{"compound": "BiAgP2S6", "space_group": "P-1, #2", "method": "hybrid DFT (HSE06)", "calculated energy gap [eV]": 1.91, "lab value": "band gap 1.7 eV (powder, 295 K, diffuse reflectance)"}
{"compound": "Ta3Ti", "space_group": "Immm, #71", "method": "DFT (r2SCAN)", "current spin polarization P (majority minus minority) [%]": 0.00, "minimum plasma energy ħω_p over all directions [eV]": 4.49, "ωp (maximum over directions) [eV]": 5.95, "electron mean free path–resistivity product λρ_0 [10⁻¹⁶ Ω m²]": 7.2, "ρλ figure of merit along the optimum axis [10⁻¹⁶ Ω m²]": 5.5, "resistivity × electron MFP, worst axis [10⁻¹⁶ Ω m²]": 8.8}
{"compound": "ZnNi3Sc3", "space_group": "Cmcm, #63", "system": "(011) facet, without spin polarization", "method": "DFT (r2SCAN)", "surface formation energy [J m⁻²]": 1.61}
{"compound": "SnTe2", "space_group": "P-3m1, #164", "method": "r2SCAN, from the optical spectrum", "intraband plasma energy ħω_p [eV]": 6.45}
{"compound": "Ca2SrLi4Si2N6", "space_group": "C2/m, #12", "system": "temperature: 300", "method": "Boltzmann equation in PET-MAD, on a structure that the potential relaxed and DFT didn't", "proportion of lattice thermal conductivity due to interband phonon tunnelling at 300 K (Boltzmann transport, machine-learned interatomic potential) [%]": 13.00, "four-phonon scattering rate normalized to the total rate for heat-carrying phonons at 300 K (BTE with MLP force constants) [%]": 7.0, "phonon MFP at 50% of cumulative κL at 300 K from the Boltzmann transport equation with an MLIP [nm]": 10.7, "κL along a at 300 K (MLIP, BTE) [W/(m K)]": 3.53, "lattice contribution to the thermal conductivity along b at 300 K (Boltzmann transport, ML interatomic potential) [W/(m K)]": 2.72, "c-axis lattice thermal conductivity at 300 K from the Boltzmann transport equation with a machine-learned potential [W/(m K)]": 3.64}
{"compound": "PbZrO4", "space_group": "P2/c", "method": "G₀W₀@r2SCAN (with r2SCAN's spin-orbit coupling added)", "minimum vertical band gap from one-shot GW with spin-orbit coupling [eV]": 3.62, "calculated G0W0+SOC direct–fundamental gap difference [eV]": 0.17}
{"compound": "chalcopyrite GaAgS2", "space_group": "I-42d, #122", "method": "self-consistent phonons (a learned potential corrected by r2SCAN, on DFT's structure as the potential relaxed it when warm)", "minimum T with no imaginary phonon modes (SCPH + r²SCAN-corrected MLIP) [K]": 0.0, "anharmonicity measure σ^A at 300 K without zero-point motion (SCPH, r2SCAN-corrected potential)": 0.26, "lowest cell-doubling ω_static (SCPH, 300 K, r2SCAN-corrected MLP) [cm⁻¹]": 34, "static ω(Γ) of the lowest optical branch at T = 300 K (SCPH, ML potential corrected to r2SCAN) [cm⁻¹]": 33, "static frequency of the softest zone-centre optic mode, when that mode is polar, from SCPH at 300 K using an r²SCAN-corrected interatomic potential [cm⁻¹]": 33, "minimum static SCPH frequency in the supercell at 300 K with a machine-learned potential corrected to r2SCAN [cm⁻¹]": 27}
{"compound": "Sn2CdBeSb4", "space_group": "I-42m, #121", "method": "r2SCAN+rVV10", "E_form [eV per atom]": -0.03}